DFT results

Crystal & Space group & System & observed & Functional & Remark & Result \\
\hline
lutetium aluminum zirconium oxide LuAlZrO$_{5}$ & Amm2 & at p = 6 GPa & - & DFT (r2SCAN) & - & mean atomic volume 12.7 Å3/atom \\
ZrSi2O6 & C222 & -1% uniaxial strain along [100] & - & optB88-vdW & - & m$_{e}$* 0.66 m0 \\
Cd4S2SeTe & Cmmm & - & - & PET-OMAD-S (machine-learned potential) & - & mean atomic volume 22.3 Å3/atom \\
niobium ruthenium oxide NbRuO$_{4}$ & Cmmm & (010) plane strained biaxially by -1% & - & DFT (PBEsol) & - & mean atomic volume 10.9 Å3/atom \\
HfSi$_{3}$O$_{8}$ & P2/m & - & - & PBE0@PBE & - & calculated E$_{g}$ 4.45 eV \\
L12 CrPt$_{3}$ & - & - & - & DFT (PBEsol) & without LO-TO splitting & ω$_{max}$(Γ) 208 cm⁻¹ \\
Cs2TlNiF6 & Fm-3m & - & - & DFT (PBE) & - & ρ$_{calc}$ 5.634 g/cm³; ⟨d$_{NN}$⟩ 2.270 Å; lattice parameter a 9.118 Å; Ni-site bond length averaged over the 6 nearest neighbours 1.943 Å \\
tantalum niobium carbide TaNbC$_{2}$ & P4/mmm & (110) biaxial strain, ε$_{∥}$ = +2%, ε$_{⊥}$ = 0 & - & PET-OMat-S (machine-learned potential) & - & strain energy 19.62 meV/atom; ⟨σ$_{∥}$⟩ (tension positive) 13.26 GPa \\
lanthanum yttrium sulfide LaYS$_{3}$ & P3m1 & - & - & MACE-MPA-0+D3(BJ) (machine-learned potential) & - & mean atomic volume 24.5 Å3/atom \\
strontium zirconium chromium oxide Sr$_{2}$ZrCrO$_{6}$ & P4/mmm & - & - & PET-OMat-S (machine-learned potential) & - & mean atomic volume 13.2 Å3/atom \\
copper aluminum oxide CuAlO$_{2}$ & R3m & - & CuAlO2 (R-3m): volume = 10.04 Å³/atom (diffraction) & DFT (PBEsol) & - & mean atomic volume 11.0 Å3/atom \\
CdZnSSe & P3m1 & (0001) plane strained biaxially by -0.75% & - & DFT (PBEsol) & - & mean atomic volume 23.3 Å3/atom \\
cubic K$_{2}$ReBr$_{6}$ & Fm$\bar{3}$m & - & - & PBE0@PBE & not the ground state & highest spin magnetic moment among all atomic sites 2.209 μB \\
TaSiC2 & P3m1 & - & - & DFT (PBE) & - & DOS near E$_{F}$ (about ±0.2 eV) 0.281 states/eV per atom \\
intermetallic ZnIr & Pm$\bar{3}$m & - & - & PET-OMat-S (machine-learned potential) & - & bulk elastic modulus 204 GPa \\
BaSrTi2O6 & Pmm2 & +2.4% uniaxial strain along [001] & BaSrTi2O6 (alloy, Pm-3m): smallest direct gap = 3.96 eV (film, optical transmittance) & DFT-LDA & - & calculated lowest direct band-gap energy E$_{dir}$ 2.260 eV \\
ZnGeSi2N4 & I-4 & - & - & DFT (PBEsol) & - & DOS near E$_{F}$ (about ±0.2 eV) 0.083 states/eV per atom \\
SnGe$_{3}$Se$_{4}$ & Pm & (001) plane strained biaxially by +3% & - & PBE0 & - & calculated E$_{g}$ 1.99 eV \\
Ge$_{4}$S$_{2}$SeTe & Pm & (001) plane strained biaxially by -2% & - & HSE06@PBE & doubtful: the step to a band edge, which was taken from another method's bands, may not hold here & calculated E$_{g}$ 0.22 eV \\
α-AlH$_{3}$ & - & +2% [0001] uniaxial strain & - & DFT (PBEsol) & without LO-TO splitting & ω$_{max}$(Γ) 1917 cm⁻¹ \\
ZnSiP$_{2}$ & Pmm2 & - & ZnSiP2 (I-42d): density = 3.39 g/cm³ (X-ray) & DFT (PBE) & - & ρ$_{calc}$ 3.338 g/cm³; ⟨d$_{NN}$⟩ 2.312 Å \\
Ge5Sn3 & P3m1 & - & - & PBE+SOC & - & calculated E$_{g}$ 0.00 eV \\
tungsten molybdenum selenide WMoSe$_{4}$ & - & sheet & - & HSE06@PBE & - & E$_{vac}$ − E$_{CBM}$ 3.23 eV \\
Sn3GeS4 & - & sheet & - & DFT (PBE) & doubtful & ionization energy 4.60 eV \\